DFT results

Task: estimate the r²SCAN result for Ni2STe [P-4m2] (on the lattice of Cu2STe).
Answer: lowest optical phonon frequency at Γ (imaginary shown as negative) 86.99 1/cm

Task: estimate the LDA result for KBiS2 [P-3m1].
Answer: V/N 25.8 Å³ per atom
Experimentally, KBiS2 (R-3m) has a volume of 27.18 Å³/atom (293 K, diffraction).

Task: estimate the GGA-PBEsol result for Fe2CoNiPd4P4 [I-42m, tetragonal] ([100], [001] shear strain component = +6.75%).
Answer: DOS near EF (about ±0.4 eV) 0.390 states/eV per atom, strain energy 9.183 meV per atom and shear stress τ 3.663 GPa

Q: What does LDA give for Tl2Pb2S3 [C2/m, monoclinic] (remark: doubtful: it includes the strain energy of another functional's geometry)?
A: The heat of formation is -0.46 eV atom⁻¹.

Task: estimate the AFQMC result for Te2SbAsI2 [Pm].
Answer: cohesive energy Ec 2.396 eV atom⁻¹

Q: What does BEEF-vdW give for TiO [P-6m2]?
A: The DOS near EF (about ±0.4 eV) is 0.111 states/eV per atom.

Task: estimate the rev-vdW-DF2 result for 3R-molybdenum disulphide [R3m, rhombohedral] (-2.4% (0001) biaxial strain).
Answer: V/N 17.3 Å³ per atom
In experiments on unstrained MoS2 (R3m), the volume is 17.61 Å³/atom (diffraction).

Q: What does PBEsol+D3 give for ordered ZnSe0.5Te0.5 [P-4m2, tetragonal]?
A: The energy per atom referenced to the P3m1 structure is -9.16 meV per atom.

Task: estimate the r²SCAN result for La2Y2O4TeSe [Amm2, orthorhombic] (biaxially strained by +2% in the (001) plane, cell otherwise fixed).
Answer: strain energy 10.36 meV per atom and avg. in-plane stress (+ = tension) 3.959 GPa

Task: estimate the MACE-MPA-0 (machine-learned potential) result for La2AuSi [Pmmm] (remark: doubtful: it relaxed to a cell whose proportions differ from the given one's by over 8%; without LO-TO splitting).
Answer: top zone-centre optical mode 176 1/cm

Q: What does HSE give for Lu2N [P-3m1, trigonal] (constrained to the Y2N lattice)?
A: The calculated energy band gap is 0.00 eV.

Task: estimate the HSE result for YIrAl [P-62m].
Answer: DOS near EF (about ±0.2 eV) 0.556 states/eV per atom

Task: estimate the r2SCAN+rVV10 result for SnBi4Se7 [P-3m1, trigonal].
Answer: V/N 28.6 Å³ per atom

Q: What does GGA-PBEsol give for Sr2YAgSe4 [P2/m, monoclinic] (pressure: 4 GPa) (remark: doubtful)?
A: The average electronic part of the relative permittivity is 7.602 and the long-wavelength index of refraction (isotropic average) is 2.757.

Q: What does TM give for Li2BeSiSe4 [I-4]?
A: The V/N is 20.5 Å³ per atom.

Q: What does HSE give for LaPdZnGa2 [I-4m2]?
A: The calculated energy band gap is 0.00 eV.

Task: estimate the GGA-PBEsol result for Al3As2Sb [Cmc21, orthorhombic] (remark: doubtful).
Answer: static εr 12.3

Q: What does r²SCAN give for Rb2HfIBr5 [I4mm] (+2.25% shear strain between [110] and [001]) (remark: without LO-TO splitting)?
A: The top zone-centre optical mode is 200 1/cm.

Task: estimate the WC result for RbAuC2 [P4/mmm, tetragonal] (uniaxial [001] strain of -3%).
Answer: V/N 25.0 Å³ per atom

Q: What does HSE give for Ti2V2W3 [R-3m, rhombohedral]?
A: The DOS near EF (about ±0.2 eV) is 0.848 states/eV per atom.

Q: What does PET-MAD-S 1.6 (machine-learned potential) give for Ca3NF3 [P21/m] (remark: without LO-TO splitting)?
A: The top zone-centre optical mode is 507 1/cm.

Task: estimate the r2SCAN+rVV10 result for Ti3Se [Cmcm, orthorhombic].
Answer: V/N 16.1 Å³ per atom

Task: estimate the HSE result for CdZn4S2Te3 [R3m] (-0.8% biaxial strain in the (10-10) plane).
Answer: calculated energy band gap 1.33 eV

Task: estimate the SCAN+rVV10 result for Mg2PtAg [Fm-3m, cubic].
Answer: V/N 15.9 Å³ per atom